Computed values

- SnSeS in P2/m: r²SCAN+rVV10 atomic volume 24.8 Å3/atom
- KC2N3 in Cmcm: HSE06+D3 atomic volume 12.9 Å3/atom; vs measured: KC2N3 (P21/c): volume = 17.37 Å³/atom (diffraction)
- Zr5Rh3N in No. 193: DFT (r2SCAN) atomic volume 17.1 Å3/atom
- YZnAl in No. 189: DFT (PBEsol) atomic volume 19.9 Å3/atom
- LiCu2TaS4 in P-42m: DFT (r2SCAN) atomic volume 22.8 Å3/atom
- Ca2PtTiO6 in No. 14: DFT (r2SCAN) atomic volume 11.3 Å3/atom
- Li2ZnGeO4 in No. 7: DFT (r2SCAN) atomic volume 10.8 Å3/atom
- CaTiOF4 in No. 9: DFT (r2SCAN) atomic volume 14.1 Å3/atom
- TiNb2Re in No. 225: DFT (r2SCAN) atomic volume 16.6 Å3/atom
- LiRhIn2 in Fm-3m: DFT (r2SCAN) atomic volume 16.9 Å3/atom
- LuGeF7 in No. 4: DFT (r2SCAN) atomic volume 12.7 Å3/atom
- anti-Ruddlesden-Popper Sr4Sb2O in I4/mmm: DFT (r2SCAN) atomic volume 30.6 Å3/atom
- HfTeI in No. 2: optB86b-vdW atomic volume 31.4 Å3/atom
- Pt4B in No. 161: DFT (r2SCAN) atomic volume 14.1 Å3/atom
- BaCd2Sb2 in No. 164: r²SCAN+rVV10 atomic volume 32.1 Å3/atom
- PbGe2Br3Cl3 in P3: optB86b-vdW atomic volume 28.3 Å3/atom
- La4Ac2O6Te3 in I4/mmm: DFT (PBEsol) atomic volume 22.3 Å3/atom
- Sr3Ga2N2H in No. 139: DFT (r2SCAN) atomic volume 18.8 Å3/atom
- HgCd2 in No. 139: r²SCAN+rVV10 atomic volume 22.1 Å3/atom
- TlPbSe2 in I-42m: DFT (r2SCAN) atomic volume 28.5 Å3/atom
- Pt6ZnGa in Fm-3m: DFT (r2SCAN) atomic volume 14.9 Å3/atom
- BaPbSn4 in No. 191: DFT (r2SCAN) atomic volume 31.1 Å3/atom
- Ge9N8Se2S4 in No. 28: DFT (r2SCAN) atomic volume 17.7 Å3/atom
- Pt4Cd3Ge5 in No. 215: DFT (PBEsol) atomic volume 19.1 Å3/atom